| formula | space group | case | experimental value | theory | remark | theoretical band gap [eV] |
|---|---|---|---|---|---|---|
| MgZnSe2 | R3m, #160 | - | - | PBEsol+D3(BJ) | - | 1.5 |
| InGaS3 | P2_1/m, #11 | - | InGaS3 (P61): band gap = 2.73 eV (imaging spectroscopic ellipsometry) | HISS | - | 3.1 |
| MgZnGa4O8 | R3m, #160 | - | Zn0.5Mg0.5Ga2O4 (alloy, spinel, Fd-3m): band gap = 4.75 eV (single crystal) | r2SCAN | - | 2.8 |
| BeInAlTeSe3 | P1, #1 | - | - | HSE06 | - | 2.1 |
| SnHg2Cd2S5 | Imm2, #44 | - | - | HSE06 | - | 0.9 |
| MgHN | Ama2, #40 | - | - | HSE06 | - | 4.0 |
| Cs2AlCl5 | P4/mmm, #123 | - | - | DSH | - | 7.6 |
| heazlewoodite (Ni3S2) | - | - | band gap = 0 eV (a metal, no gap) | HSE06 | - | 0.0 |
| HfSn2 | Cmcm, #63 | -2.25% biaxial strain in the (001) plane | - | r2SCAN | - | 0.0 |
| CrTiSiC3 | P3m1, #156 | - | - | HISS | doubtful | 0.6 |
| In4NSb3 | R3m | - | - | r2SCAN+SOC | - | 0.0 |
| In2AlP3 | P3m1, #156 | - | - | PBEsol+SOC | - | 1.1 |
| ceria (CeO2) | Fm-3m, #225 | +0.5% biaxial strain in the (111) plane | unstrained CeO2 (fluorite, Fm-3m): band gap = 3.2 eV (single crystal, UV-visible absorption) | HSE06 | - | 3.6 |
| Cs2KNaOI2 | Immm | -1.2% biaxial strain in the (001) plane | - | B3LYP+SOC | - | 3.2 |
| CaIn4Sb2 | C2/m, #12 | - | - | BLYP | - | 0.0 |
| Ge5Se6 | C2/m, #12 | - | - | r2SCAN+rVV10 | - | 0.0 |